* tetragonal MnCu2GeS4 [I-42m]: PET-OMat-S (machine-learned potential) (remark: without LO-TO splitting) highest zone-center phonon 345 cm-1 [experiment: MnCu2GeS4 (Pmn21): highest zone-centre phonon = 408 cm⁻¹ (Raman)]
* triclinic C8H8Fe2N8O4S2 [P-1], at 0.5 GPa: HSE06+D3(BJ) (remark: doubtful: the cell isn't fully relaxed; without LO-TO splitting) highest zone-center phonon 3252 cm-1
* tetragonal Al4CuCo5 [P4/mmm]: GGA-PBEsol (remark: without LO-TO splitting) highest zone-center phonon 415 cm-1
* AlB2-type MgB2 [P6/mmm]: r²SCAN (remark: without LO-TO splitting) highest zone-center phonon 708 cm-1
* hexagonal Bi2NiPdLa2 [P-6m2]: GGA-PBEsol (remark: without LO-TO splitting) highest zone-center phonon 182 cm-1
* hexagonal SnLiSr [P-6m2]: MACE-MPA-0 (machine-learned potential) (remark: without LO-TO splitting) highest zone-center phonon 268 cm-1
* tetragonal Ga2Pd4CdMg [P4/mmm]: MACE-MPA-0 (machine-learned potential) (remark: without LO-TO splitting) highest zone-center phonon 268 cm-1
* orthorhombic IrAsS [Pmn21]: GGA-PBEsol (remark: without LO-TO splitting) highest zone-center phonon 407 cm-1
* monoclinic GaCa2Se4 [P21/c]: PET-OMat-S (machine-learned potential) (remark: without LO-TO splitting) highest zone-center phonon 271 cm-1
* monoclinic Ga3AlSe4Te2 [Cm]: PET-OMAD-S+D3(BJ) (machine-learned potential) (remark: without LO-TO splitting) highest zone-center phonon 393 cm-1
* hexagonal HfBe2 [P6/mmm], +2.25% uniaxial strain along [11-20]: GGA-PBEsol (remark: without LO-TO splitting) highest zone-center phonon 625 cm-1
* orthorhombic CuCoPtSc [Pmmm]: PET-OMat-S (machine-learned potential) (remark: without LO-TO splitting) highest zone-center phonon 270 cm-1
* triclinic PCl2 [P-1]: vdW-DF-C09 (remark: without LO-TO splitting) highest zone-center phonon 463 cm-1
* MnCoPtAl [F-43m]: GGA-PBEsol (remark: without LO-TO splitting) highest zone-center phonon 310 cm-1
* Sr4Te3S [Pm-3m], -1% uniaxial strain along [001]: GGA-PBEsol (remark: without LO-TO splitting) highest zone-center phonon 157 cm-1
* RuNiAl2 [P4/mmm]: HSE (remark: without LO-TO splitting) highest zone-center phonon 408 cm-1